According to BLYP, LaSiGeNbO8 [I-4m2] has a formation enthalpy of -2.54 eV atom⁻¹.
At the PBE level, Sn2VNb5 [P-4m2, No. 115] shows a formation enthalpy of -0.14 eV atom⁻¹.
According to PBE, Na3Li3Sb2 [P3m1] has a formation enthalpy of -0.48 eV atom⁻¹.
According to LDA, AlGaInP3 [Imm2, No. 44] (remark: doubtful: it includes the strain energy of another functional's geometry) has a formation enthalpy of -0.39 eV atom⁻¹.
According to PET-MAD-S 1.6 (machine-learned potential), Cd3S2Se [C2/m, No. 12] has a formation enthalpy of -0.72 eV atom⁻¹.
According to PET-MAD-S 1.6 (machine-learned potential), PbMgSSe [R3m, No. 160] has a formation enthalpy of -1.09 eV atom⁻¹.
At the PBEsol level, V3TaNb2C6 [P-6] shows a formation enthalpy of 0.00 eV atom⁻¹.
According to PBEsol+D3(BJ), AlLaCaO4 [I4mm, No. 107] (remark: doubtful: it includes the strain energy of another functional's geometry) has a formation enthalpy of -3.41 eV atom⁻¹.
At the r²SCAN+D4 level, a 2D form of In4TeSeS2 [Pm, No. 6] (1-layer-thick film) (remark: doubtful: it includes the strain energy of another functional's geometry) shows a formation enthalpy of -0.60 eV atom⁻¹.
At the PBEsol level, CsCl-type AlRh (remark: doubtful: it includes the strain energy of another functional's geometry) shows a formation enthalpy of -1.07 eV atom⁻¹. When AlRh (Pm-3m) is measured, the formation enthalpy is -212.7 kJ/mol, or -1.102 eV/atom (powder, direct synthesis calorimetry).
According to SevenNet-0+D3(BJ) (machine-learned potential), BiSbSe3 [R3m, No. 160] has a formation enthalpy of -0.36 eV atom⁻¹.
According to WC, keatite (SiO2) [P43212, No. 96] (remark: doubtful: it includes the strain energy of another functional's geometry) has a formation enthalpy of -2.76 eV atom⁻¹. In the lab, SiO2 (alpha, P3121) shows a formation enthalpy of -910.94 kJ/mol (298 K).
At the r²SCAN level, Ta2O5 [Cmmm, No. 65] shows a formation enthalpy of -3.10 eV atom⁻¹. In the lab, Ta2O5 (phase not stated) shows a formation enthalpy of -2050 kJ/mol (298 K).
According to PBEsol, B6AsP2Sb3 [P31m, No. 157] has a formation enthalpy of 0.16 eV atom⁻¹.
According to PBE, Ga2Al2CO4 [Cc, No. 9] (remark: doubtful: it includes the strain energy of another functional's geometry) has a formation enthalpy of -1.80 eV atom⁻¹.
At the PBEsol level, Mg3Sn [P63/mmc] shows a formation enthalpy of -0.14 eV atom⁻¹.
According to LDA, a 2D form of Bi5Sb3S6Se6 (remark: doubtful: it includes the strain energy of another functional's geometry) has a formation enthalpy of -0.31 eV atom⁻¹.
At the r²SCAN+D3(BJ) level, SnCuO2 [P4mm, No. 99] shows a formation enthalpy of -0.93 eV atom⁻¹.
At the PBE level, BaSb2O6 [P-31m] shows a formation enthalpy of -1.86 eV atom⁻¹.
According to PBE, ordered NiGe0.5Si0.5 [P21/m, No. 11] has a formation enthalpy of -0.40 eV atom⁻¹.
According to RPBE+D3, AlInCu2O4 [R-3m, No. 166] (remark: doubtful: it includes the strain energy of another functional's geometry) has a formation enthalpy of -1.45 eV atom⁻¹.
At the PET-MAD-S 1.6 (machine-learned potential) level, ZnHg2Te3 [Imm2, No. 44] shows a formation enthalpy of -0.34 eV atom⁻¹.
At the LDA level, Sn4Rb2Cl5Br5 [Cm, No. 8] shows a formation enthalpy of -1.40 eV atom⁻¹.
According to LDA, Ca2Si2P3Br3 [Cm, No. 8] (remark: doubtful: it includes the strain energy of another functional's geometry) has a formation enthalpy of -0.82 eV atom⁻¹.